Calculated properties

compound	symmetry	case	theory	remark	result	experimental value
monoclinic Mg₃CaSe₄	Cm, No. 8	under an applied pressure of 2 GPa	PBEsol	without LO-TO splitting	top optical phonon 319 cm⁻¹	-
SbAsS2F2	Pmn21	-	optB88-vdW	-	hole mass (harmonic mean over directions) 0.707 m_e	-
tetragonal SnTlMn	I4mm, No. 107	-	HSE06	doubtful: it relaxed to a cell whose proportions differ from the given one's by over 8%; without LO-TO splitting	top optical phonon 136 cm⁻¹	-
tetragonal CdAg₂SiSe₄	I4̄2m, No. 121	uniaxial strain ε = +1% along [001]	r²SCAN	without LO-TO splitting	top optical phonon 408 cm⁻¹	-
PdPtAgGa	I4/mmm	-	AM05	-	density of states within about 0.4 eV of the Fermi level 0.275 states/eV per atom	-
CuAu-I-type MnPt	-	uniaxial strain ε = +0.8% along [001]	LDA (VWN)	-	calculated band gap 0.0 eV	unstrained MnPt (P4/mmm): band gap = 0 eV (metallic, no gap)
cubic Sn₂La	Fd3̄m, No. 227	-	optB88-vdW	-	volume 30 Å³ per atom	-
rhombohedral LiNiBa₂	R3m, No. 160	-	vdW-DF-C09	-	volume 32 Å³ per atom	-